Within r²SCAN, La3Pd7Sb4 (C2/m) is found to have an atomic volume of 21.5 Å³/atom.
InAtBr2 (C2/m) was studied in r2SCAN+rVV10, where its atomic volume equals 35.0 Å³/atom.
Within r2SCAN+rVV10, indium(II) bromide (Pnna) is found to have an atomic volume of 34.5 Å³/atom.
Within r2SCAN+U, V3O5F (P21) is found to have an atomic volume of 10.2 Å³/atom.
SrBi2Te4 (Cmcm) was studied in r2SCAN+rVV10, where its atomic volume equals 35.7 Å³/atom.
Within r²SCAN, Ta2Nb2Mn (I4/mmm) is found to have an atomic volume of 16.4 Å³/atom.
AcNiPuO6 (P312) was studied in r2SCAN+U, where its atomic volume equals 14.8 Å³/atom.
Within r2SCAN+rVV10, Cu2As2Se5 (C2/m) is found to have an atomic volume of 23.1 Å³/atom.
Experiment gives C6H10Cl2N2 (P-1) a volume of 10.32 Å³/atom (293 K, diffraction). Within r2SCAN+rVV10, C6H10Cl2N2 (P-1) is found to have an atomic volume of 9.8 Å³/atom.
Pd8Zn3P2 (Cmmm) was studied in r²SCAN, where its atomic volume equals 15.1 Å³/atom.
Within r²SCAN, HfRu3C (Pm-3m) is found to have an atomic volume of 13.4 Å³/atom.
Within r²SCAN, CaAcSnN3 (Pmmn) is found to have an atomic volume of 16.6 Å³/atom.
Within r²SCAN, RbCuSb2Se4·H2O (Pnma) is found to have an atomic volume of 22.2 Å³/atom.
LaNiPt2Al4 (R-3m) was studied in r²SCAN, where its atomic volume equals 17.5 Å³/atom.
Within r²SCAN, Ru2AlGe (Fm-3m) is found to have an atomic volume of 13.3 Å³/atom.
Within r²SCAN, Mn5Al (Cmmm) is found to have an atomic volume of 14.7 Å³/atom.
RhPt8 (I4/mmm) was studied in r²SCAN, where its atomic volume equals 15.2 Å³/atom.
Sr5Pd2Sn (I4/mcm) was studied in r²SCAN, where its atomic volume equals 33.4 Å³/atom.
AgZn2In (Cm) was studied in r²SCAN, where its atomic volume equals 18.1 Å³/atom.
NbPd3In2 (P4/mmm) was studied in r²SCAN, where its atomic volume equals 17.0 Å³/atom.
Within r²SCAN, FeCoAs (F-43m) is found to have an atomic volume of 13.8 Å³/atom.
Within r²SCAN, ZrTiRh (Imma) is found to have an atomic volume of 17.4 Å³/atom.
TiNiPd6 (P4/mmm) was studied in r²SCAN, where its atomic volume equals 14.5 Å³/atom.
Within r²SCAN, Mg2CoNiAs2 (Ibam) is found to have an atomic volume of 15.4 Å³/atom.